Computed values

Calculations on PtCo2GeSi2 [No. 38] with DFT-r2SCAN yield a cell volume per atom of 13.8 A^3/atom.

Calculations on famatinite Cu3SbS4 [I-42m] (+0.5% uniaxial strain along [001]) with DFT-PBEsol yield a cell volume per atom of 19.0 A^3/atom. Experimentally, unstrained Cu3SbS4 (I-42m) has a volume of 19.49 Å³/atom (diffraction).

With DFT-r2SCAN, we obtain for Ba6NiAu [P-31c] a bulk modulus of 13 GPa.

With DFT-r2SCAN, we obtain for CsCuSe [No. 194] a density of 5.357 g/cm3, an avg. NN distance r_NN of 2.851 Å, a lattice parameter along the a axis of 4.207 Å, a unit-cell parameter c of 11.14 Å and a ⟨d_NN⟩ (Cs site, 12-fold coordination) of 3.695 Å.

With DFT-r2SCAN, we obtain for Ti2CN [No. 156] a cell volume per atom of 9.9 A^3/atom.

With DFT-HSE06, we obtain for Pb2Li2STeF2 [No. 99] a calculated smallest valence-to-conduction band gap at the same k-point of 2.034 eV and a median of the optical transition energies of 5.430 eV.

Calculations on Mo3Cu [No. 223] with PET-OMAD-S (machine-learned potential) yield an aggregate compressional wave velocity V_P of 5.964 km s⁻¹, a polycrystalline transverse sound velocity of 3.112 km s⁻¹ and a θ_D from elastic constants of 426.9 K.

Calculations on HfZr5GaSb2 [No. 38] with r2SCAN+SOC yield a density of states within about 0.2 eV of the Fermi energy of 0.335 states/eV per atom.

Calculations on CuZnS2 [No. 156] with SevenNet-l3i5 (machine-learned potential) yield a bulk modulus of 76 GPa.

Calculations on FeNi3Pt4 [No. 139] with DFT-PBEsol yield a density of 16.16 g/cm3, an avg. NN distance r_NN of 2.617 Å, a lattice parameter along the a axis of 5.375 Å, a unit-cell parameter c of 7.200 Å and a ⟨d_NN⟩ (Fe site, 12-fold coordination) of 2.641 Å.

Calculations on RuAu6Al [P4/mmm] with DFT-PBEsol yield a net spin moment of 0.00 μ_B/atom.

With r2SCAN+rVV10, we obtain for MgSn2I6 [No. 12] (using the MgGe2I6 cell parameters) an average electron effective mass of 0.47 m_0.

With SevenNet-l3i5 (machine-learned potential), we obtain for Co4PtNi4 [No. 139] a cell volume per atom of 11.4 A^3/atom.

With MS-PBEl, we obtain for Mn3Al [P63/mmc] (remark: not the ground state) a net spin moment of 1.42 μ_B/atom.

Calculations on iron monosilicide [No. 191] with RPA@PBEsol (remark: doubtful: it includes the strain energy of another functional's geometry) yield a ΔH_f of -0.17 eV atom⁻¹. When FeSi (P213) is measured, the formation enthalpy is -18.8 kcal/mol, or -0.408 eV/atom (293 K, aluminium solution calorimetry).

Calculations on Mn2Pd3Ni [No. 12] (uniaxial [010] strain of -2.4%) with r2SCAN+SOC yield a net spin moment of 1.63 μ_B/atom.